Simulation summary

Task: estimate the r2SCAN result for Cd3HgTe4 [P-43m].
Answer: average κ$_{L}$ at room temperature 1.910 W/m·K and orientation-averaged phonon thermal conductivity at room temperature for isotopically pure material 1.921 W/m·K

Q: What does PET-MAD-S 1.6 (machine-learned potential) give for half-Heusler ScPtSb [F-43m] (-3% biaxial strain in the (110) plane)?
A: The average κ$_{L}$ at room temperature is 14.40 W/m·K and the orientation-averaged phonon thermal conductivity at room temperature for isotopically pure material is 14.49 W/m·K.

Q: What does r2SCAN give for MgZnTe2 [P-4m2] (+1.2% uniaxial strain along [001])?
A: The average κ$_{L}$ at room temperature is 12.63 W/m·K, the phonon thermal conductivity perpendicular to the c-axis at room temperature is 13.09 W/m·K, the c-axis lattice thermal conductivity at room temperature is 11.71 W/m·K and the orientation-averaged phonon thermal conductivity at room temperature for isotopically pure material is 13.15 W/m·K.

Q: What does PET-OMAD-S (machine-learned potential) give for As$_{4}$Ga$_{6}$PSb [P3m1, #156]?
A: The average κ$_{L}$ at room temperature is 15.12 W/m·K, the phonon thermal conductivity perpendicular to the c-axis at room temperature is 17.65 W/m·K, the c-axis lattice thermal conductivity at room temperature is 10.07 W/m·K and the orientation-averaged phonon thermal conductivity at room temperature for isotopically pure material is 15.37 W/m·K.

Task: estimate the PBEsol result for A-lanthanum oxide.
Answer: average κ$_{L}$ at room temperature 3.858 W/m·K, phonon thermal conductivity perpendicular to the c-axis at room temperature 3.959 W/m·K, c-axis lattice thermal conductivity at room temperature 3.656 W/m·K and orientation-averaged phonon thermal conductivity at room temperature for isotopically pure material 3.859 W/m·K

Task: estimate the PET-OMAD-S (machine-learned potential) result for BeTe$_{4}$Zn$_{3}$ [P$\bar{4}$m2, #115].
Answer: average κ$_{L}$ at room temperature 14.28 W/m·K, phonon thermal conductivity perpendicular to the c-axis at room temperature 15.48 W/m·K, c-axis lattice thermal conductivity at room temperature 11.87 W/m·K and orientation-averaged phonon thermal conductivity at room temperature for isotopically pure material 14.88 W/m·K

Q: What does r2SCAN+D3(BJ) give for 1T-tin diselenide (remark: doubtful: two programs disagree under rVV10)?
A: The average κ$_{L}$ at room temperature is 6.949 W/m·K, the c-axis lattice thermal conductivity at room temperature is 1.315 W/m·K and the orientation-averaged phonon thermal conductivity at room temperature for isotopically pure material is 7.081 W/m·K.
In the lab, it shows a thermal conductivity of 0.9 W/(m K) (single crystal, along c, 300 K, laser flash).

Task: estimate the PET-OMAD-S (machine-learned potential) result for TiSiC2 [P-4m2] (+1.6% uniaxial strain along [100]).
Answer: average κ$_{L}$ at room temperature 90.10 W/m·K, phonon thermal conductivity perpendicular to the c-axis at room temperature 105.2 W/m·K, c-axis lattice thermal conductivity at room temperature 59.96 W/m·K and orientation-averaged phonon thermal conductivity at room temperature for isotopically pure material 98.74 W/m·K

Q: What does r2SCAN give for chalcopyrite zinc silicon nitride?
A: The average κ$_{L}$ at room temperature is 54.27 W/m·K, the phonon thermal conductivity perpendicular to the c-axis at room temperature is 52.87 W/m·K, the c-axis lattice thermal conductivity at room temperature is 57.05 W/m·K and the orientation-averaged phonon thermal conductivity at room temperature for isotopically pure material is 57.00 W/m·K.

Q: What does PET-OMAD-S (machine-learned potential) give for Cd$_{3}$STe$_{2}$ [P6$_{3}$mc, #186]?
A: The average κ$_{L}$ at room temperature is 2.655 W/m·K, the phonon thermal conductivity perpendicular to the c-axis at room temperature is 2.658 W/m·K, the c-axis lattice thermal conductivity at room temperature is 2.650 W/m·K and the orientation-averaged phonon thermal conductivity at room temperature for isotopically pure material is 2.689 W/m·K.

Task: estimate the PET-OMat-S (machine-learned potential) result for defect chalcopyrite zinc gallium telluride.
Answer: average κ$_{L}$ at room temperature 4.077 W/m·K, phonon thermal conductivity perpendicular to the c-axis at room temperature 3.904 W/m·K, c-axis lattice thermal conductivity at room temperature 4.425 W/m·K and orientation-averaged phonon thermal conductivity at room temperature for isotopically pure material 4.166 W/m·K

Q: What does r2SCAN give for Mg2ZnO3 [Immm] (at 4 GPa)?
A: The average κ$_{L}$ at room temperature is 23.53 W/m·K and the orientation-averaged phonon thermal conductivity at room temperature for isotopically pure material is 24.27 W/m·K.